{"formula": "MnP-type NiSi", "measured": "volume = 12.09 Å³/atom (diffraction)", "xc": "optB88-vdW", "cell volume per atom [Å³/atom]": 12.3}